Calculated properties

Crystal, Space group, Case, lab value, Theory, Remark, Result
CIN, Pmmn, at 1.5 GPa, -, LAK, -, CBM effective mass 0.82 mₑ
C3Cu2S3, "P-1, no. 2", under 12 GPa pressure, -, PET-MAD-S 1.6 (machine-learned potential), -, V/N 11.9 Å3/atom
Al3AuSc2, "P3m1, no. 156", -, -, GGA-PBEsol, -, E_f -0.61 eV/atom
Au2Ba, "Cmmm, no. 65", -, -, r²SCAN, -, average DOS within approximately ±0.4 eV of the Fermi level 0.358 states/eV per atom; Hill shear modulus 18.69 GPa; Young's modulus (Voigt–Reuss–Hill average) 50.01 GPa; Poisson's ratio (Hill) 0.338; polycrystalline longitudinal sound velocity 2.714 km s⁻¹; aggregate shear-wave velocity VS 1.343 km s⁻¹
C8H8OS2, "P-1, no. 2", +0.5% (001) biaxial strain, -, HSE06+D3(BJ), -, calculated minimum direct energy gap 2.861 eV; E_strained − E_unstrained 0.044 meV atom⁻¹; avg. in-plane stress (+ = tension) 0.167 GPa
Pt2Se3TaTe3, "P3m1, no. 156", -, -, rev-vdW-DF2, -, E_f -0.37 eV/atom
YTiTa2O8, I-4, -, -, r²SCAN, -, calculated band gap Eg 0.82 eV
Hf2Ge, I4/mcm, +3% uniaxial strain along [110], "unstrained Hf2Ge (I4/mcm): band gap = 0 eV (metallic, no gap)", HSE, -, calculated band gap Eg 0.00 eV
SrAl2S4, I422, -, -, GGA-PBEsol, -, wavenumber of the lowest-lying optical phonon at the Brillouin zone centre (negative if imaginary) 61.14 cm^-1; average ε∞ 4.852; mean long-wavelength refractive index 2.203; Δn (ne − no) 0.122
CuCd2ScTe4, Ama2, -, -, r²SCAN, -, CBM effective mass 0.98 mₑ
Mg7ZnO8, R-3m, -, -, DFT-LDA, doubtful: it includes the strain energy of another functional's geometry, E_f -2.98 eV/atom
Cl8KNaTl2, "I-4, no. 82", -3% [100] uniaxial strain, -, MACE-MPA-0 (machine-learned potential), -, E_strained − E_unstrained 1.160 meV atom⁻¹; uniaxial normal stress (compression negative) -0.378 GPa
copper cadmium germanium sulfide, "P1, no. 1", -, Cu2CdGeS4 (Pmn21): volume = 19.85 Å³/atom (diffraction), PET-MAD-S 1.6 (machine-learned potential), -, V/N 19.8 Å3/atom
Co3Mn2Sn, "P-3m1, no. 164", -, -, DFT-LDA, -, average DOS within approximately ±0.2 eV of the Fermi level 0.395 states/eV per atom; spin polarisation near the Fermi level 90.85 %; largest single-site spin moment (m_max) 2.863 μB
AsInNa, "C2/m, no. 12", -, -, TM, -, average DOS within approximately ±0.2 eV of the Fermi level 0.064 states/eV per atom
CsMg3CdBi3, Pmm2, -, -, HSE, -, calculated band gap Eg 0.92 eV
Hf3S8Zr, "Pmmm, no. 47", -, -, MACE-MPA-0 (machine-learned potential), -, E_f -1.27 eV/atom
As2Te3W, "P-3m1, no. 164", -, -, DFT-LDA, -, V/N 24.1 Å3/atom
Al2Ho, "Fd-3m, no. 227", -, -, GGA-PBEsol, not the ground state, calculated band gap Eg 0.00 eV
CoPtNi2Al4, I4mm, -, -, PET-OMat-S (machine-learned potential), without LO-TO splitting, highest optical phonon frequency at Γ 350 cm^-1
TaVZr2Se8, P-1, -, -, HSE, -, largest single-site spin moment (m_max) 1.911 μB
Ag3NO3Se, "R3c, no. 161", -, "a = 8.462, c = 11.372 Å (crystal structure determination)", r²SCAN, -, a-axis length 8.458 Å; cell length c 11.56 Å; mass density 6.465 g/cm^3; mean nearest-neighbor separation 1.866 Å; minimum first-shell coordination distance d_min of Ag 2.150 Å; longest Ag bond length in the first coordination shell 2.180 Å
S5Se2TeZn8, "P3m1, no. 156", -0.75% (0001) biaxial strain, -, Stillinger-Weber (force field), -, E_strained − E_unstrained 1.319 meV atom⁻¹; avg. in-plane stress (+ = tension) -1.280 GPa
Al2AsSb, Aem2, -, -, r²SCAN, -, mass density 4.000 g/cm^3; mean nearest-neighbor separation 2.517 Å; a-axis length 8.401 Å; lattice constant b 8.387 Å; cell length c 11.81 Å; average distance from the Al site to its 4 nearest neighbors 2.569 Å
NiRu2Si2, "I4mm, no. 107", -, -, r²SCAN, -, mass density 8.729 g/cm^3; mean nearest-neighbor separation 2.418 Å; a-axis length 2.880 Å; cell length c 14.54 Å; mean first-shell distance at the Si site 2.586 Å
Y2NiSnO6, P4/mmm, -, -, GGA-PBEsol, -, mass density 6.322 g/cm^3; mean nearest-neighbor separation 2.047 Å; a-axis length 3.873 Å; cell length c 7.900 Å; average distance from the Y site to its 12 nearest neighbors 2.770 Å
HgTe, F-43m, -, volume = 34.01 Å³/atom (diffraction), DFT-LDA, -, V/N 33.6 Å3/atom
Co4GePd4Si3, "I4mm, no. 107", same cell size and shape as Pd4Pt4Si3Ge, -, PET-OMat-S (machine-learned potential), -, C11 110.0 GPa; C12 32.66 GPa; C13 53.92 GPa; C33 127.5 GPa; C44 -25.22 GPa
Al2CuSbSe2, "I-4m2, no. 119", -, -, M06-2X, -, calculated band gap Eg 3.39 eV
O6SnY2Zn, "C2/m, no. 12", under 7.5 GPa pressure, -, r²SCAN, -, strong-absorption onset (α = 10 μm⁻¹) 5.322 eV; reflectivity at 589 nm 12.08 %; index of refraction at 589 nm 2.065; extinction coefficient at 589 nm 0.000; index of refraction at 193 nm 2.792; extinction coefficient at 193 nm 0.746
C6H8B2Te4, "P-1, no. 2", under 0.5 GPa pressure, -, rVV10, -, harmonic average of the effective mass of holes over crystal directions 1.018 mₑ
RuNiCoGa, F-43m, -, -, HSE, -, V/N 12.5 Å3/atom